At the SevenNet-l3i5 (machine-learned potential) level, ZrMoSi4 (P2, monoclinic) shows a mean atomic volume of 15.0 Å3/atom.
At the SevenNet-0 (machine-learned potential) level, cubic perovskite BaZrO3 (starting from the R3m structure) shows a formation enthalpy of -3.27 eV atom⁻¹. Measurements on it find a formation enthalpy of -1780 kJ/mol (298 K, Barin's thermochemical tables).
According to PBEsol, MgZnGe2O6 (R3, rhombohedral) has an average electron effective mass of 0.28 m_e.
According to PBEsol, RbNbN2 (R-3m, rhombohedral) has a harmonic mean of the directional hole effective masses of 0.306 m_e.
According to rigid-ion Morse (force field), Zr3TiO8 (P-4m2, tetragonal) (remark: doubtful) has a mean atomic volume of 10.8 Å3/atom.
According to PBE, Sr2SnZrO6 (Fm-3m) has a calculated band gap of 3.94 eV.
At the RPBE level, a sheet of PtZrTiS6 shows an electron affinity (EA) of 5.14 eV.
According to GFN1-xTB (tight binding), wurtzite SiGe (biaxially strained by +1.2% in the (0001) plane) (remark: without LO-TO splitting) has a maximum zone-center phonon frequency (no LO-TO splitting) of 324 cm⁻¹. When Si0.5Ge0.5 (diamond-type random alloy, Fd-3m) is measured, the highest zone-centre phonon is 490 cm⁻¹ (film, 300 K, Raman scattering).
According to PBEsol, monoclinic CoGe (-2.4% biaxial (001) strain at constant perpendicular cell length) has an electronic density of states near the Fermi level (within about 0.2 eV) of 0.517 states/eV per atom and an avg. in-plane stress (+ = tension) of -11.05 GPa.
At the PBEsol level, a sheet of Nb2Se2STe (+2% uniaxial strain in its plane, at right angles to a shortest lattice vector) shows a lattice parameter a of 3.396 Å, a lattice parameter b of 6.104 Å, a mean nearest-neighbour distance of 2.548 Å, an out-of-plane distance between the outermost atoms of 3.462 Å, a shortest Nb–neighbor distance in the first coordination shell of 2.434 Å and a longest Nb–neighbour distance in the first coordination sphere of 2.821 Å.
At the CHGNet 0.3.0 (machine-learned potential) level, MnCoSn2O6 (R3, rhombohedral) (biaxially strained by +3% in the (0001) plane) (remark: not the ground state) shows a mean atomic volume of 12.3 Å3/atom.
At the PBE+D3(BJ) level, W2Se3S (Cm) shows a harmonic mean of the directional hole effective masses of 0.781 m_e.